{"formula": "tetragonal ScLuH2O2", "sg": "P-4m2, no. 115", "case": "temperature: 300, grain: 20", "xc": "DFT (r2SCAN)", "largest eigenvalue of κ_lat (r2SCAN, phonon BTE, T = 300 K) [W/mK]": 14.45, "average lattice thermal conductivity κL at room temperature without isotope scattering (Boltzmann transport equation, r2SCAN) [W/mK]": 13.36, "fractional four-phonon contribution to the inverse lifetime of heat-carrying phonons at room temperature from Boltzmann transport theory at the r2SCAN level [%]": 4.0, "phonon mean free path at which the normalized cumulative κL reaches 0.5 (BTE with r2SCAN, T = 300 K) [nm]": 70.8, "BTE-calculated LTC along the a axis at room temperature using r2SCAN [W/mK]": 14.45, "b-axis lattice thermal conductivity at room temperature from the Boltzmann transport equation with r2SCAN [W/mK]": 14.45}
{"formula": "orthorhombic BeZnP2ON4", "sg": "Cmc21, no. 36", "case": "temperature: 300, grain: 20", "xc": "DFT (r2SCAN)", "largest eigenvalue of κ_lat (r2SCAN, phonon BTE, T = 300 K) [W/mK]": 77.63, "average lattice thermal conductivity κL at room temperature without isotope scattering (Boltzmann transport equation, r2SCAN) [W/mK]": 48.69, "fractional four-phonon contribution to the inverse lifetime of heat-carrying phonons at room temperature from Boltzmann transport theory at the r2SCAN level [%]": 2.5, "phonon mean free path at which the normalized cumulative κL reaches 0.5 (BTE with r2SCAN, T = 300 K) [nm]": 153.5, "BTE-calculated LTC along the a axis at room temperature using r2SCAN [W/mK]": 77.63, "b-axis lattice thermal conductivity at room temperature from the Boltzmann transport equation with r2SCAN [W/mK]": 35.49}
{"formula": "orthorhombic lithium aluminate (LiAlO2)", "sg": "Pnma, no. 62", "case": "temperature: 300, grain: 20", "xc": "r²SCAN+rVV10", "largest eigenvalue of κ_lat (r2SCAN, phonon BTE, T = 300 K) [W/mK]": 24.47, "average lattice thermal conductivity κL at room temperature without isotope scattering (Boltzmann transport equation, r2SCAN) [W/mK]": 18.49, "fractional four-phonon contribution to the inverse lifetime of heat-carrying phonons at room temperature from Boltzmann transport theory at the r2SCAN level [%]": 8.7, "phonon mean free path at which the normalized cumulative κL reaches 0.5 (BTE with r2SCAN, T = 300 K) [nm]": 19.8, "BTE-calculated LTC along the a axis at room temperature using r2SCAN [W/mK]": 15.43, "b-axis lattice thermal conductivity at room temperature from the Boltzmann transport equation with r2SCAN [W/mK]": 24.47, "experimental value": "LiAlO2 (P41212): thermal conductivity = 13.5 W/(m K) (300 K, experimental value quoted from Ortiz et al.)"}
{"formula": "rhombohedral In27Rb8Sb19", "sg": "R3, no. 146", "case": "temperature: 300", "xc": "r²SCAN+rVV10", "largest eigenvalue of κ_lat (r2SCAN, phonon BTE, T = 300 K) [W/mK]": 0.43, "average lattice thermal conductivity κL at room temperature without isotope scattering (Boltzmann transport equation, r2SCAN) [W/mK]": 0.42, "fractional four-phonon contribution to the inverse lifetime of heat-carrying phonons at room temperature from Boltzmann transport theory at the r2SCAN level [%]": 15.0, "phonon mean free path at which the normalized cumulative κL reaches 0.5 (BTE with r2SCAN, T = 300 K) [nm]": 19.2, "BTE-calculated LTC along the a axis at room temperature using r2SCAN [W/mK]": 0.42, "b-axis lattice thermal conductivity at room temperature from the Boltzmann transport equation with r2SCAN [W/mK]": 0.42}
{"formula": "tetragonal TlInTe2", "sg": "I4/mcm", "case": "temperature: 300", "xc": "r²SCAN+rVV10", "largest eigenvalue of κ_lat (r2SCAN, phonon BTE, T = 300 K) [W/mK]": 1.01, "average lattice thermal conductivity κL at room temperature without isotope scattering (Boltzmann transport equation, r2SCAN) [W/mK]": 0.54, "fractional four-phonon contribution to the inverse lifetime of heat-carrying phonons at room temperature from Boltzmann transport theory at the r2SCAN level [%]": 29.3, "phonon mean free path at which the normalized cumulative κL reaches 0.5 (BTE with r2SCAN, T = 300 K) [nm]": 3.8, "BTE-calculated LTC along the a axis at room temperature using r2SCAN [W/mK]": 0.31, "b-axis lattice thermal conductivity at room temperature from the Boltzmann transport equation with r2SCAN [W/mK]": 0.31, "experimental value": "thermal conductivity = 0.5 W/(m K) (295 K)"}
{"formula": "orthorhombic Be2TeSe", "sg": "Pna21, no. 33", "xc": "DFT (r2SCAN)", "largest eigenvalue of κ_lat (r2SCAN, phonon BTE, T = 300 K) [W/mK]": 36.91, "lattice thermal conductivity enhancement on isotopic purification at room temperature (r2SCAN) [%]": 49.7}
{"formula": "Zn3BeTe4", "sg": "P-43m", "case": "temperature: 300", "xc": "DFT (r2SCAN)", "largest eigenvalue of κ_lat (r2SCAN, phonon BTE, T = 300 K) [W/mK]": 15.35, "average lattice thermal conductivity κL at room temperature without isotope scattering (Boltzmann transport equation, r2SCAN) [W/mK]": 16.21, "fractional four-phonon contribution to the inverse lifetime of heat-carrying phonons at room temperature from Boltzmann transport theory at the r2SCAN level [%]": 14.8, "phonon mean free path at which the normalized cumulative κL reaches 0.5 (BTE with r2SCAN, T = 300 K) [nm]": 197.9, "BTE-calculated LTC along the a axis at room temperature using r2SCAN [W/mK]": 15.35, "b-axis lattice thermal conductivity at room temperature from the Boltzmann transport equation with r2SCAN [W/mK]": 15.35}
{"formula": "rhombohedral InCd6Sb4I3", "sg": "R3, no. 146", "case": "temperature: 300", "xc": "r²SCAN+rVV10", "largest eigenvalue of κ_lat (r2SCAN, phonon BTE, T = 300 K) [W/mK]": 0.65, "average lattice thermal conductivity κL at room temperature without isotope scattering (Boltzmann transport equation, r2SCAN) [W/mK]": 0.64, "fractional four-phonon contribution to the inverse lifetime of heat-carrying phonons at room temperature from Boltzmann transport theory at the r2SCAN level [%]": 31.3, "phonon mean free path at which the normalized cumulative κL reaches 0.5 (BTE with r2SCAN, T = 300 K) [nm]": 42.2, "BTE-calculated LTC along the a axis at room temperature using r2SCAN [W/mK]": 0.65, "b-axis lattice thermal conductivity at room temperature from the Boltzmann transport equation with r2SCAN [W/mK]": 0.65}
{"formula": "2H-SiC", "sg": "P63mc", "case": "temperature: 300", "xc": "DFT (r2SCAN)", "largest eigenvalue of κ_lat (r2SCAN, phonon BTE, T = 300 K) [W/mK]": 501.51, "average lattice thermal conductivity κL at room temperature without isotope scattering (Boltzmann transport equation, r2SCAN) [W/mK]": 537.71, "fractional four-phonon contribution to the inverse lifetime of heat-carrying phonons at room temperature from Boltzmann transport theory at the r2SCAN level [%]": 1.2, "phonon mean free path at which the normalized cumulative κL reaches 0.5 (BTE with r2SCAN, T = 300 K) [nm]": 948.5, "BTE-calculated LTC along the a axis at room temperature using r2SCAN [W/mK]": 501.51, "b-axis lattice thermal conductivity at room temperature from the Boltzmann transport equation with r2SCAN [W/mK]": 501.51, "experimental value": "SiC (6H, P63mc): thermal conductivity = 4.9 W/(cm K) (single crystal, in the basal plane, 300 K, n-type, N impurity 1e17 per cm3, longitudinal heat flow)"}
{"formula": "La4Ti3O12", "sg": "R-3", "xc": "DFT (r2SCAN)", "largest eigenvalue of κ_lat (r2SCAN, phonon BTE, T = 300 K) [W/mK]": 2.88, "r2SCAN lattice thermal conductivity to linear CTE ratio κL/α at room temperature [MW/m]": 0.27}
{"formula": "rhombohedral Mg2SeS", "sg": "R-3m, no. 166", "case": "temperature: 300", "xc": "r²SCAN+rVV10", "largest eigenvalue of κ_lat (r2SCAN, phonon BTE, T = 300 K) [W/mK]": 6.00, "average lattice thermal conductivity κL at room temperature without isotope scattering (Boltzmann transport equation, r2SCAN) [W/mK]": 6.19, "fractional four-phonon contribution to the inverse lifetime of heat-carrying phonons at room temperature from Boltzmann transport theory at the r2SCAN level [%]": 11.3, "phonon mean free path at which the normalized cumulative κL reaches 0.5 (BTE with r2SCAN, T = 300 K) [nm]": 15.1, "BTE-calculated LTC along the a axis at room temperature using r2SCAN [W/mK]": 6.00, "b-axis lattice thermal conductivity at room temperature from the Boltzmann transport equation with r2SCAN [W/mK]": 6.00}
{"formula": "tetragonal Ga2BeGeN4", "sg": "I-4, no. 82", "case": "temperature: 300", "xc": "DFT (r2SCAN)", "largest eigenvalue of κ_lat (r2SCAN, phonon BTE, T = 300 K) [W/mK]": 76.96, "average lattice thermal conductivity κL at room temperature without isotope scattering (Boltzmann transport equation, r2SCAN) [W/mK]": 85.78, "fractional four-phonon contribution to the inverse lifetime of heat-carrying phonons at room temperature from Boltzmann transport theory at the r2SCAN level [%]": 1.9, "phonon mean free path at which the normalized cumulative κL reaches 0.5 (BTE with r2SCAN, T = 300 K) [nm]": 219.0, "BTE-calculated LTC along the a axis at room temperature using r2SCAN [W/mK]": 76.96, "b-axis lattice thermal conductivity at room temperature from the Boltzmann transport equation with r2SCAN [W/mK]": 76.96}
{"formula": "rhombohedral Rh5Ga3O12", "sg": "R3, no. 146", "case": "temperature: 300", "xc": "DFT (r2SCAN)", "largest eigenvalue of κ_lat (r2SCAN, phonon BTE, T = 300 K) [W/mK]": 24.33, "average lattice thermal conductivity κL at room temperature without isotope scattering (Boltzmann transport equation, r2SCAN) [W/mK]": 24.15, "fractional four-phonon contribution to the inverse lifetime of heat-carrying phonons at room temperature from Boltzmann transport theory at the r2SCAN level [%]": 3.5, "phonon mean free path at which the normalized cumulative κL reaches 0.5 (BTE with r2SCAN, T = 300 K) [nm]": 133.1, "BTE-calculated LTC along the a axis at room temperature using r2SCAN [W/mK]": 23.89, "b-axis lattice thermal conductivity at room temperature from the Boltzmann transport equation with r2SCAN [W/mK]": 23.89}
{"formula": "monoclinic tin arsenide (SnAs)", "sg": "C2/m, no. 12", "case": "temperature: 300", "xc": "r²SCAN+rVV10", "largest eigenvalue of κ_lat (r2SCAN, phonon BTE, T = 300 K) [W/mK]": 16.07, "average lattice thermal conductivity κL at room temperature without isotope scattering (Boltzmann transport equation, r2SCAN) [W/mK]": 8.89, "fractional four-phonon contribution to the inverse lifetime of heat-carrying phonons at room temperature from Boltzmann transport theory at the r2SCAN level [%]": 10.0, "phonon mean free path at which the normalized cumulative κL reaches 0.5 (BTE with r2SCAN, T = 300 K) [nm]": 70.9, "BTE-calculated LTC along the a axis at room temperature using r2SCAN [W/mK]": 3.72, "b-axis lattice thermal conductivity at room temperature from the Boltzmann transport equation with r2SCAN [W/mK]": 16.07}
{"formula": "Sr4SnBi4", "sg": "P-43n", "case": "temperature: 300", "xc": "r²SCAN+rVV10", "largest eigenvalue of κ_lat (r2SCAN, phonon BTE, T = 300 K) [W/mK]": 0.57, "average lattice thermal conductivity κL at room temperature without isotope scattering (Boltzmann transport equation, r2SCAN) [W/mK]": 0.57, "fractional four-phonon contribution to the inverse lifetime of heat-carrying phonons at room temperature from Boltzmann transport theory at the r2SCAN level [%]": 5.8, "phonon mean free path at which the normalized cumulative κL reaches 0.5 (BTE with r2SCAN, T = 300 K) [nm]": 50.9, "BTE-calculated LTC along the a axis at room temperature using r2SCAN [W/mK]": 0.57, "b-axis lattice thermal conductivity at room temperature from the Boltzmann transport equation with r2SCAN [W/mK]": 0.57}
{"formula": "orthorhombic Be4Ge3O10", "sg": "Pmn21, no. 31", "case": "temperature: 300", "xc": "DFT (r2SCAN)", "largest eigenvalue of κ_lat (r2SCAN, phonon BTE, T = 300 K) [W/mK]": 30.29, "average lattice thermal conductivity κL at room temperature without isotope scattering (Boltzmann transport equation, r2SCAN) [W/mK]": 20.54, "fractional four-phonon contribution to the inverse lifetime of heat-carrying phonons at room temperature from Boltzmann transport theory at the r2SCAN level [%]": 5.4, "phonon mean free path at which the normalized cumulative κL reaches 0.5 (BTE with r2SCAN, T = 300 K) [nm]": 30.0, "BTE-calculated LTC along the a axis at room temperature using r2SCAN [W/mK]": 30.29, "b-axis lattice thermal conductivity at room temperature from the Boltzmann transport equation with r2SCAN [W/mK]": 8.91}